First-principles data

Q: What does PBE+D3(BJ) give for ordered WSe1.25Te0.75 (space group #8) (remark: doubtful)?
A: The me* is 0.44 m₀.

Q: What does PBE give for Hf3Nb5C2N6 (space group #38) (biaxial ε∥ = +2%, (001) plane) (remark: doubtful)?
A: The ΔE vs. the undeformed cell is 14.23 meV/atom.

Task: estimate the SevenNet-0 (machine-learned potential) result for ScAlO3 (space group R3m).
Answer: ΔHf -3.29 eV/atom

Q: What does PBEsol give for Li2TaNbO6 (space group #148)?
A: The volume per atom is 10.6 Å3/atom.

Q: What does GLLB-SC give for ordered Sc0.5Al0.5N (space group #141) (at a pressure of 9 GPa)?
A: The theoretical bandgap is 2.54 eV.

Q: What does rigid-ion Morse (force field) give for ordered Mg0.75Zn0.25O (space group #65)?
A: The shear modulus (VRH average) is 103.6 GPa and the VRH-averaged elastic modulus E is 259.1 GPa.

Task: estimate the GLLB-SC result for MgSnP2 (space group I-42d).
Answer: mh* (harmonic average over directions) 0.337 m₀

Task: estimate the PBEsol result for nitratine (NaNO3) (biaxial ε∥ = -1.2%, (0001) plane).
Answer: volume per atom 12.3 Å3/atom
In experiments on unstrained NaNO3 (R-3c), the volume is 12.48 Å³/atom (293 K, diffraction).

Task: estimate the revPBE result for ordered Fe2As0.5P0.5 (space group #99).
Answer: net magnetic moment μ 0.00 μ_B/atom

Task: estimate the PBEsol result for Sc2AlBiO6 (space group #146) (+2% (0001) biaxial strain, out-of-plane dimension fixed).
Answer: ΔE vs. the undeformed cell 12.08 meV/atom and half-trace of the in-plane stress tensor (compression negative) 8.299 GPa

Q: What does PET-OMat-S (machine-learned potential) give for PdNi6Al (space group #123) (+1.6% (001) biaxial strain, out-of-plane dimension fixed)?
A: The ΔE vs. the undeformed cell is 7.181 meV/atom and the half-trace of the in-plane stress tensor (compression negative) is 5.957 GPa.

Q: What does r2SCAN+rVV10 give for y-Y2Si2O7?
A: The elastic Debye temperature θD is 558.0 K.